Computed values

Q: What does DFT (PBE) give for Ba2SnTiO6 [Fm-3m]?
A: The lattice constant a is 8.187 Å, the density is 6.502 g/cm³, the mean distance to the nearest neighbour is 2.185 Å and the mean distance from Ba to its 12 nearest neighbours is 2.895 Å.

Q: What does DFT-LDA give for Al2Cu [P-3m1] (remark: doubtful)?
A: The mean Fermi velocity is 9.375 10⁵ m/s.

Task: estimate the r2SCAN+D3(BJ) result for Li2CdGeO4 [Pmn21] (remark: doubtful: it includes the strain energy of another functional's geometry).
Answer: formation energy -1.98 eV per atom

Q: What does DFT (PBEsol) give for a (100)-oriented surface of orthorhombic RuB2 (10.0 Å thick film)?
A: The work function is 5.09 eV.

Task: estimate the DFT (PBEsol) result for a (10-10)-oriented surface of TiN [No. 194] (10.1 Å thick film).
Answer: surface energy 2.50 J/m²

Q: What does WC give for a (110)-oriented surface of Sc4InN5 [No. 139] (9.0 Å thick film) (remark: doubtful: it includes the strain energy of another functional's geometry)?
A: The surface energy is 1.29 J/m².

Task: estimate the DFT-LDA result for a (001)-oriented surface of C54 TiSi2 [No. 70] (10.7 Å thick film).
Answer: density of states within about 0.2 eV of the Fermi level 0.596 states/eV per atom

Task: estimate the DFT (PBE) result for the (010) surface of GaAl3N4 [Cm] (4.7 Å film).
Answer: electron affinity 3.65 eV

Task: estimate the MACE-MPA-0 (machine-learned potential) result for CoCuSn2 [No. 164].
Answer: formation energy -0.03 eV per atom

Q: What does DFT-LDA give for Mg4P2Se [P4/mmm]?
A: The density of states within about 0.4 eV of the Fermi level is 0.391 states/eV per atom.

Task: estimate the HSEsol result for a two-dimensional (2D) nanosheet of SnSb2Te4 [No. 166] (1 layer thick).
Answer: electron affinity 4.34 eV

Task: estimate the DFT (PBE) result for a (001)-oriented surface of FeSe2 [No. 205] (5.7 Å thick film) (remark: doubtful).
Answer: electron affinity 4.29 eV

Task: estimate the DFT (PBEsol) result for a (100)-oriented surface of BaZn2Sn2 [No. 129] (4.7 Å thick film).
Answer: mean distance to the nearest neighbour 2.808 Å, distance between the film's outermost nuclei 2.740 Å and shortest distance between two atoms 2.618 Å

Task: estimate the r2SCAN meta-GGA result for the (100) surface of SrAuSi3 [I4mm] (6.7 Å film).
Answer: work function 3.98 eV

Task: estimate the DFT (PBEsol) result for a (010) slab of Cd2SnO4 (thickness ≈ 10 Å).
Answer: electron affinity 5.27 eV

Q: What does DFT-LDA give for Al3In [No. 166] (-1.5% biaxial strain in the (111) plane)?
A: The density of states within about 0.4 eV of the Fermi level is 0.431 states/eV per atom.

Q: What does DFT (PBEsol) give for a (110)-oriented surface of FeNi3B2 [No. 42] (7.2 Å thick film) (remark: not the ground state)?
A: The surface energy is 2.76 J/m².

Task: estimate the DFT-LDA result for the (11-20) surface of CdZnS2 [R3m] (9.8 Å film).
Answer: surface energy 0.49 J/m²

Q: What does DFT (PBE) give for Si5GeSn4 [No. 1]?
A: The lattice constant a is 4.187 Å, the lattice constant b is 5.976 Å, the lattice constant c is 11.12 Å, the density is 4.335 g/cm³, the mean distance to the nearest neighbour is 2.495 Å and the mean distance from Ge to its 4 nearest neighbours is 2.550 Å.

Task: estimate the DFT (PBE) result for the (11-20) surface of SrMgSeTe [R3m] (4.3 Å film).
Answer: ionization potential 4.75 eV

Task: estimate the DFT (PBE) result for a (110)-oriented surface of WMoSi4 [No. 12] (8.9 Å thick film).
Answer: surface energy 2.16 J/m²

Task: estimate the PET-OMAD-S (machine-learned potential) result for a neutral Sn-on-Cu antisite (next to 8 Ni and 4 Sn) in Ni3AgCu2Sn2 [Cmmm] (32-atom cell, from the pure elements).
Answer: formation energy 0.90 eV

Q: What does DFT (PBEsol) give for Ni2GeSi [Pmc21]?
A: The formation energy is -0.45 eV per atom.

Task: estimate the DFT-LDA result for S substituting for N (site 4 of 4) in SbBN2 [P3m1] (1 in 16) (remark: doubtful).
Answer: density of states within about 0.4 eV of the Fermi level 0.132 states/eV per atom

Task: estimate the HSE06@PBE result for a two-dimensional (2D) nanosheet of alpha-GeS (2-layer stack).
Answer: ionization potential 5.27 eV
Measurements on GeS (orthorhombic (GeS-type, Pnma)) find an ionisation energy of 5.7 eV (photoemission).

Task: estimate the DFT (PBE) result for a (010)-oriented surface of ZrTi2N3 [No. 71] (6.6 Å thick film).
Answer: work function 2.69 eV

Q: What does PBE+SOC give for In substituting for Pd in Pt2Pd2GeSn [Pmmm] (25% In)?
A: The density of states within about 0.4 eV of the Fermi level is 0.391 states/eV per atom.

Q: What does PBE0@PBE give for a (010)-oriented surface of InAlPAs [No. 6] (10.2 Å thick film)?
A: The theoretical smallest direct gap is 2.565 eV.

Task: estimate the PBE+D3(BJ) result for Hf4S4Te3Se [No. 8].
Answer: volume 25.6 Å³ per atom

Task: estimate the rev-vdW-DF2 result for a two-dimensional (2D) nanosheet of Ni2SbTe2 [No. 194] (2-layer stack).
Answer: mean distance to the nearest neighbour 2.576 Å, height between the outermost atoms 13.07 Å and mean spacing of the layers 7.928 Å

Task: estimate the PBE+D3(BJ) result for a sheet of HfPt3S3Se5 [Pm] (1 layer).
Answer: hole mass (harmonic mean over directions) 0.300 m_e

Q: What does DFT (PBE) give for a (10-10)-oriented surface of HfSi [No. 194] (12.9 Å thick film)?
A: The theoretical band gap is 0.00 eV.